DFT results

Within DFT (r2SCAN), monoclinic Al$_{2}$MnO$_{5}$ (Cc) is found to have an average volume per atom of 9.0 Å³ per atom.

tetragonal Cd$_{2}$PbTe$_{4}$ (I$\bar{4}$2m) was studied in r2SCAN+rVV10, where its average volume per atom equals 35.3 Å³ per atom.

Within r2SCAN+D4, orthorhombic Ra$_{2}$PO$_{2}$N$_{2}$H (Pnma) is found to have an average volume per atom of 15.4 Å³ per atom.

monoclinic Nb$_{2}$ZnPb$_{3}$O$_{9}$ (Cm) was studied in DFT (r2SCAN), where its average volume per atom equals 13.7 Å³ per atom.

Within DFT (r2SCAN), orthorhombic ordered Ga$_{0.25}$Al$_{0.75}$N (Pmn2$_{1}$) is found to have an average volume per atom of 10.6 Å³ per atom.

Within r2SCAN+rVV10, KSr3N8 (P4/nmm) is found to have an average volume per atom of 15.6 Å³ per atom.

orthorhombic CdMg$_{2}$As$_{2}$ (Pmma) was studied in r2SCANh, where its average volume per atom equals 24.3 Å³ per atom.

monoclinic Sc$_{4}$CsS$_{6}$ (C2/m) was studied in DFT (r2SCAN), where its average volume per atom equals 23.3 Å³ per atom.

Within hybrid DFT (HSE06), Ca3GeS4 (Pmn21) is found to have an average volume per atom of 23.1 Å³ per atom.

Within r2SCAN+rVV10, hexagonal Ti$_{5}$LiO$_{4}$ (P6$_{3}$/mmc) is found to have an average volume per atom of 10.8 Å³ per atom.

Within DFT (r2SCAN), monoclinic InSc$_{3}$K$_{2}$Se$_{6}$ (C2/m) is found to have an average volume per atom of 25.9 Å³ per atom.

hexagonal RbClO$_{4}$ (P6$_{2}$22) was studied in r2SCAN+rVV10, where its average volume per atom equals 21.8 Å³ per atom. As measured, RbClO4 (Pnma) has a volume of 16.82 Å³/atom (diffraction).